Computed values

At the PET-OMat-S (machine-learned potential) level, V$_8$Au in I4/mmm (biaxially strained by -1% in the (001) plane) (remark: without LO-TO splitting) shows a highest phonon wavenumber at q = 0 (without LO–TO splitting) of 324 1/cm. According to optPBE-vdW, Pb8Si7C in R3m has a density of states within about 0.4 eV of the Fermi energy of 0.218 states/eV per atom. According to HSE06, Ba3NF3 in P21/m (remark: without LO-TO splitting) has a highest phonon wavenumber at q = 0 (without LO–TO splitting) of 385 1/cm. According to LDA, BaZrWO$_6$ in P312 has a directionally averaged hole effective mass (harmonic mean) of 1.138 m0. According to r2SCAN+SOC, PtAg$_3$ in Pm$\bar{3}$m has a Fermi velocity averaged over the Fermi surface of 8.572 10⁵ m/s. According to r2SCAN+D3(BJ), WMo$_3$Se$_8$ in P$\bar{6}$m2 (+0.75% axial strain in the [11$\bar{2}$0] direction) has a lowest Γ-point phonon frequency excluding acoustic modes (imaginary reported as negative) of 16.59 1/cm. According to PET-MAD-S 1.6 (machine-learned potential), La$_3$ZnIn$_2$ in P4/mmm has a volume per atom of 28.8 Å3/atom. According to LDA+SOC, ZrIrCuIn in F$\bar{4}$3m has a volume per atom of 16.3 Å3/atom. At the r²SCAN level, Ta$_2$VFe$_2$Co in C2/m (remark: doubtful) shows a mass density of 11.85 g/cc, a mean nearest-neighbour distance of 2.554 angstrom, a lattice constant a of 8.359 angstrom, a lattice parameter b of 4.883 angstrom, a c-axis lattice parameter of 4.879 angstrom and a conventional unit-cell parameter β of 124.8 °. At the HSE06 level, NaLiS in P4/nmm shows a lattice constant a of 4.016 angstrom, a c-axis lattice parameter of 6.493 angstrom, a mass density of 1.966 g/cc and a mean nearest-neighbour distance of 2.571 angstrom. Experimentally, it has a = 4.026, c = 6.495 Å (anti-PbFCl). According to LAK, CsCl-type PdLi has a volume per atom of 14.1 Å3/atom. Measurements on PdLi (Pm-3m) find a volume of 13.31 Å³/atom (diffraction). At the PBEsol level, MnFe7 in Fm-3m (remark: doubtful) shows an elastic stiffness coefficient c$_{44}$ of 226.6 GPa, a largest single-site spin moment (m$_{max}$) of 2.200 μ_B, an isotropic Poisson ratio (VRH) of 0.251, a polycrystalline P-wave velocity of 6.808 km/s, a shear sound speed (polycrystalline) of 3.925 km/s and a θ$_D$^el of 597.2 K. At the LDA level, MnAl$_5$ in P$\bar{6}$2m shows a volume per atom of 13.7 Å3/atom. At the PBEsol level, Ba$_2$VS$_2$Se$_2$ in I4/mmm shows a lowest Γ-point phonon frequency excluding acoustic modes (imaginary reported as negative) of 57.96 1/cm. According to PET-OMat-S (machine-learned potential), beta-Sn in I41/amd has a volume per atom of 28.5 Å3/atom. As measured, it has a volume of 27.06 Å³/atom (298 K, diffraction). At the PET-OMAD-S (machine-learned potential) level, Ag$_3$NbSeTe$_3$ in R3m shows an enthalpy of formation of -0.23 eV/atom.